{"compound": "Zn3Al", "space_group": "Cmmm", "method": "r2SCAN", "remark": "without LO-TO splitting", "top optical phonon [cm-1]": 281}
{"compound": "hcp rhodium", "system": "under an applied pressure of 8 GPa", "method": "PBEsol", "density of states within about 0.2 eV of the Fermi level [states/eV per atom]": 1.557, "Drude plasma energy (mean over directions) [eV]": 8.693, "Drude plasma energy (in the basal plane) [eV]": 8.134, "Drude plasma energy (along c) [eV]": 9.713, "resistivity times mean free path, ρλ (mean over directions) [10⁻¹⁶ Ω m²]": 3.603, "resistivity times mean free path, ρλ (in the basal plane) [10⁻¹⁶ Ω m²]": 4.446, "expt.": "Rh (Fm-3m): product of resistivity and mean free path 4.5 10⁻¹⁶ Ω m² (film, by Fuchs' model, Fuchs-Sondheimer fit of resistivity against thickness); Rh (Fm-3m) at ambient pressure: plasma energy 4.16 eV (from infrared Drude fit, optical), plasma energy 5.19 eV (from infrared Drude fit, optical)"}
{"compound": "Ni4Al3Ge", "space_group": "Im-3m", "method": "HSE06", "volume [Å³/atom]": 11.8}
{"compound": "Mg3Cu2Pb", "space_group": "P4/mmm", "method": "PBEsol", "bulk modulus [GPa]": 58}
{"compound": "ZrIr2Pt", "space_group": "Cmmm", "method": "optB88-vdW", "volume [Å³/atom]": 16.0}
{"compound": "face-centered cubic gold", "method": "r2SCAN", "electron-phonon coupling constant λ": 0.210, "electrons' mean free path at 300 K [nm]": 30.72, "expt.": "electron–phonon coupling constant 0.13 (femtosecond pump-probe reflectivity)"}
{"compound": "Ta2Ir", "space_group": "I4/mmm", "method": "PET-MAD-S 1.6 (machine-learned potential)", "lowest optical phonon at the zone centre (negative if imaginary) [cm⁻¹]": 108.1}
{"compound": "CsBeBrCl2", "space_group": "Cc", "system": "+2.4% [100] uniaxial strain", "method": "r2SCAN+D3(BJ)", "remark": "without LO-TO splitting", "top optical phonon [cm-1]": 597}
{"compound": "Y2CuAg", "space_group": "Amm2", "method": "HSE06", "energy of formation [eV/atom]": -0.26}
{"compound": "Hf3InN4", "space_group": "Pm-3m", "method": "RPA@r2SCAN", "energy of formation [eV/atom]": -1.16}
{"compound": "GaAl5", "space_group": "P-3m1", "method": "HSE06", "density of states within about 0.2 eV of the Fermi level [states/eV per atom]": 0.327}
{"compound": "tetragonal hafnium oxide", "system": "+5.4% shear, axes [001] and [110]", "method": "MS-B86bl", "calculated band gap [eV]": 5.02, "expt.": "unstrained HfO2 (amorphous): band gap 5.7 eV (electron energy loss spectroscopy)"}